Computed values

DFT (PBE) run on Ge4 Li3 Mn1 (space group P-1) finished: V/N = 17 Å³ per atom
PET-OMAD-S (machine-learned potential) run on C2 V1 Zr1 (space group R-3m), uniaxial [11-20] strain of -2.4% finished: V/N = 10 Å³ per atom
MACE-MPA-0 (machine-learned potential) run on Co1 Fe1 Ni2 (space group Pmm2), uniaxial [001] strain of -1% finished: V/N = 11 Å³ per atom
DFT-LDA run on Al1 Na1 Si1 (space group P4/nmm), uniaxial [001] strain of +1.5% finished: V/N = 20 Å³ per atom [experimental value: unstrained Al1 Na1 Si1 (P4/nmm): volume = 21.03 Å³/atom (diffraction)]
DFT (PBEsol) run on W2TiRuO8 (space group Cm) finished: V/N = 11 Å³ per atom
vdW-DF-cx run on Ni1 Zn1 (space group R-3m) finished: V/N = 12 Å³ per atom [experimental value: Ni1 Zn1 (Pm-3m): volume = 12.30 Å³/atom (diffraction)]
PET-OMAD-S (machine-learned potential) run on C1 Ga1 Ge1 Nb1 (space group R3m) finished: V/N = 17 Å³ per atom
PBE+D4 run on Ga1 In1 N2 (space group P-4m2), uniaxial [110] strain of +2% finished: V/N = 13 Å³ per atom
MACE-MPA-0 (machine-learned potential) run on As2 B3 Sb1 (space group P3m1), uniaxial [0001] strain of -0.8% finished: V/N = 15 Å³ per atom
PET-OMat-S (machine-learned potential) run on Hf1 N2 Nb1 (space group Imma) finished: V/N = 11 Å³ per atom
optB88-vdW run on Pt1 S4 Zr1 (space group C2/m), (100)-plane biaxial strain: +0.75% finished: V/N = 21 Å³ per atom
r2SCAN+D3(BJ)+SOC run on In4 S2 Se1 Te1 (space group P3m1) finished: V/N = 29 Å³ per atom